Computed values

compound & symmetry & system & observed & method & remark & result \\
\hline
CoRh$_3$Bi$_4$P$_4$ & No. 1 & - & - & MVS & - & density of electronic states g(E) within roughly 0.4 eV on either side of the Fermi level 0.229 states/eV per atom \\
Pt5SSe8Te & P3m1 & - & - & r2SCAN+D3(BJ) & - & density of electronic states g(E) within roughly 0.4 eV on either side of the Fermi level 0.244 states/eV per atom \\
Hf$_6$Co$_4$Cu$_5$Au & No. 38 & external pressure of 12 GPa & - & HSE & - & density of electronic states g(E) within roughly 0.4 eV on either side of the Fermi level 0.399 states/eV per atom \\
CaCuAuSn2 & P1 & - & - & r2SCAN+D3(BJ) & - & density of electronic states g(E) within roughly 0.4 eV on either side of the Fermi level 0.366 states/eV per atom \\
Ti2SiCrC4 & P3m1 & on the lattice of Ti2SiMoC4 & - & OFR2 & - & density of electronic states g(E) within roughly 0.4 eV on either side of the Fermi level 0.236 states/eV per atom; electron spin polarization in an energy window around E$_F$ 57.42 %; largest single-site spin moment (m$_{max}$) 2.129 Bohr magnetons \\
Ni$_2$AgCu$_6$Sn$_3$ & No. 44 & - & - & WC & - & density of electronic states g(E) within roughly 0.4 eV on either side of the Fermi level 0.408 states/eV per atom \\
FeCoNi & No. 62 & - & - & vdW-DF-cx & - & density of electronic states g(E) within roughly 0.4 eV on either side of the Fermi level 1.347 states/eV per atom; electron spin polarization in an energy window around E$_F$ -23.03 %; largest single-site spin moment (m$_{max}$) 2.434 Bohr magnetons \\
HfTa2Mn3 & I4/mmm & I4/mmm order with 67% unlike pairs & - & r²SCAN & doubtful: the cells may be in different spin or electronic states, so their differences needn't come from the stated change & density of electronic states g(E) within roughly 0.4 eV on either side of the Fermi level 0.596 states/eV per atom \\
AgSn2Se3 & C2/m & C2/m order & - & r²SCAN & - & density of electronic states g(E) within roughly 0.4 eV on either side of the Fermi level 0.354 states/eV per atom; total energy with respect to the Immm-ordered phase 6.998 meV/atom \\
Ca$_2$FeO$_3$Cl & No. 129 & - & ordered moment 3.89 μB (for Fe, at 4 K, by neutron diffraction, on a powder) & r2SCAN+D3(BJ) & - & density of electronic states g(E) within roughly 0.4 eV on either side of the Fermi level 0.147 states/eV per atom; electron spin polarization in an energy window around E$_F$ -56.69 %; largest single-site spin moment (m$_{max}$) 3.930 Bohr magnetons \\
MgCu$_7$S$_5$Se$_3$ & No. 156 & - & - & GGA-PBEsol & - & density of electronic states g(E) within roughly 0.4 eV on either side of the Fermi level 0.745 states/eV per atom \\
Hf3C2Sb & P63/mmc & +0.75% biaxial strain in the (0001) plane & - & GGA-PBEsol & - & density of electronic states g(E) within roughly 0.4 eV on either side of the Fermi level 0.338 states/eV per atom; strain energy 1.778 meV/atom; avg. in-plane stress (+ = tension) 2.518 GPa \\
Li2MnZrSe4 & P2/m & spins ferromagnetic & - & SOGGA & - & density of electronic states g(E) within roughly 0.4 eV on either side of the Fermi level 0.205 states/eV per atom; electron spin polarization in an energy window around E$_F$ 41.73 %; largest single-site spin moment (m$_{max}$) 4.231 Bohr magnetons \\
WTiSi$_2$C$_4$ & No. 156 & P3m1 ordering, 20% unlike pairs & - & MS-B86bl & doubtful: the average over energy may be far from the value at the Fermi level itself, and can even change the other way & density of electronic states g(E) within roughly 0.4 eV on either side of the Fermi level 0.271 states/eV per atom \\
AuNiF$_6$ & No. 143 & - & - & r2SCAN+rVV10 & - & density of electronic states g(E) within roughly 0.4 eV on either side of the Fermi level 0.294 states/eV per atom; electron spin polarization in an energy window around E$_F$ -21.51 %; largest single-site spin moment (m$_{max}$) 1.685 Bohr magnetons; total energy with respect to the R$\bar{3}$-ordered phase 6.976 meV/atom \\
GeSi$_4$C$_2$ & No. 160 & +0.5% equibiaxial strain in (0001) & - & GGA-PBEsol & - & density of electronic states g(E) within roughly 0.4 eV on either side of the Fermi level 0.204 states/eV per atom; strain energy 0.174 meV/atom; avg. in-plane stress (+ = tension) 0.583 GPa \\